Calculations on hexagonal ScIn3P4 (P6_3mc, no. 186) with r2SCAN+rVV10 yield an average volume per atom of 25.7 A^3/atom.
With r2SCAN+U, we obtain for hexagonal Zn2Mo3O8 (P6_3mc, no. 186) an average volume per atom of 11.0 A^3/atom. In the lab, it shows a volume of 11.06 Å³/atom (293 K, diffraction).
Calculations on monoclinic NaCaZrNbO6 (P2_1, no. 4) with r²SCAN yield a magnetization M of 0.00 μB per atom.
Calculations on the neutral Cd vacancy (V_{Cd}) in tetragonal BeCdSi2As4 (I-4, no. 82) (Cd-rich growth conditions) with r²SCAN yield a formation enthalpy of 2.46 eV.
Calculations on the (100) surface of ZrGe (Fm-3m) with r²SCAN yield a vacuum work function of 4.39 eV.
Calculations on Pd2V5Mo2N6 (P3m1) with r2SCAN+rVV10 yield a D_calc of 8.28 g cm⁻³, an energy relative to the most stable decomposition products of 25 meV/atom, a cohesive energy of 5.99 eV atom⁻¹ and an electronic DOS g(EF) of 0.37 per eV per atom.
Calculations on monoclinic MgTlAs (P2_1/m, no. 11) (temperature: 300) with r²SCAN yield a lattice contribution to the thermal conductivity at room temperature, maximized over direction (Boltzmann equation, r2SCAN functional) of 1.35 W m⁻¹ K⁻¹, a lattice contribution to the thermal conductivity at room temperature (directional average, single isotope per element, r2SCAN + BTE) of 1.18 W m⁻¹ K⁻¹, a proportion of heat-carrying phonon scattering due to four-phonon interactions in an r2SCAN BTE calculation at room temperature of 13.0 %, a phonon mean-free-path at a normalised accumulated thermal conductivity of 0.5 at room temperature (Peierls–Boltzmann equation, r²SCAN) of 8.2 nm, a r2SCAN phonon thermal conductivity in the a direction at room temperature from Boltzmann transport theory of 1.33 W m⁻¹ K⁻¹ and a lattice contribution to the thermal conductivity along b at room temperature (Boltzmann transport, r2SCAN meta-GGA) of 1.33 W m⁻¹ K⁻¹.
With r2SCAN+rVV10, we obtain for monoclinic In2Se3 (Cm, no. 8) (ISPIN = 1) an average volume per atom of 27.6 A^3/atom. As measured, In2Se3 (R-3m) has a volume of 27.85 Å³/atom (diffraction).
With r²SCAN, we obtain for a (01-14)-oriented surface of trigonal Cd3Te2S (P3m1, no. 156) a surface energy γ of 0.27 J/m².
With DD-r2SCANH with spin-orbit coupling, we obtain for c-Zr3N4 (I-43d) a smallest vertical gap relative to the band gap Eg, both from DD-r2SCANH of 0.00 eV.
With r²SCAN, we obtain for a (010)-oriented surface of orthorhombic GaP2O2N3 (Pbam, no. 55) a valence band maximum below the vacuum level of 7.44 eV.
With r²SCAN, we obtain for monoclinic K2InCr2HfS8 (C2/m, no. 12) a B0 of 38 GPa.
Calculations on rhombohedral Co20TaSe42 (R-3, no. 148) (scheme: MBD-FI, parts: layers) with HSE06+MBD-FI (on r2SCAN+rVV10's structures) yield a HSE06+MBD-FI exfoliation energy of 29.3 meV/Å^2.
Calculations on rhombohedral Al8C3N4 (R3m, no. 160) with r²SCAN yield a magnetization M of 0.00 μB per atom.
With r2SCAN+rVV10, we obtain for cubic Ba4TiBi4 (P-43n, no. 218) a D_calc of 6.31 g cm⁻³, an energy relative to the most stable decomposition products of 5 meV/atom and a cohesive energy of 3.68 eV atom⁻¹.
With r2SCAN+rVV10, we obtain for anti-K2NiF4-type Sr4P2O a theoretical E_gap of 1.52 eV.
With r²SCAN, we obtain for Heusler Ni2MnSb (Fm-3m) a magnetization M of 1.08 μB per atom. In the lab, Ni2MnSb (Fm-3m) shows a saturation moment per atom of 0.925 μB (low-temperature magnetization).
With HSEsol, we obtain for monoclinic Zn2Al2Se5 (P2_1, no. 4) a theoretical smallest direct band-gap energy Eg,dir of 2.88 eV, a D_calc of 4.56 g cm⁻³ and an energy relative to the most stable decomposition products of 54 meV/atom.
Calculations on a (110)-oriented surface of cubic Ga8BiAs7 (F-43m, no. 216) with r²SCAN yield a surface energy γ of 0.61 J/m².
With B3LYP, we obtain for AgAu18Al17S36 (P-3m1) a theoretical E_gap of 1.26 eV.
With r²SCAN, we obtain for monoclinic InTaO3 (C2/c, no. 15) (ISPIN = 1) a D_calc of 7.67 g cm⁻³ and a cohesive energy of 6.22 eV atom⁻¹.
With HSE06 with spin-orbit coupling, we obtain for trigonal SrCd2Sb2 (P-3m1, no. 164) a ΔEg (smallest vertical gap minus band gap, HSE06 with SOC) of 0.05 eV and an Eg(HSE06) − Eg(HSE06+SOC) of 0.25 eV.
Calculations on rhombohedral CaY3ZnInSe8 (R3m, no. 160) with r2SCAN+rVV10 yield a magnetization M of 0.00 μB per atom.
Calculations on DyFeO3 (Pnma) with r2SCAN+U yield a shear modulus of 92 GPa and a Young's modulus of 239 GPa.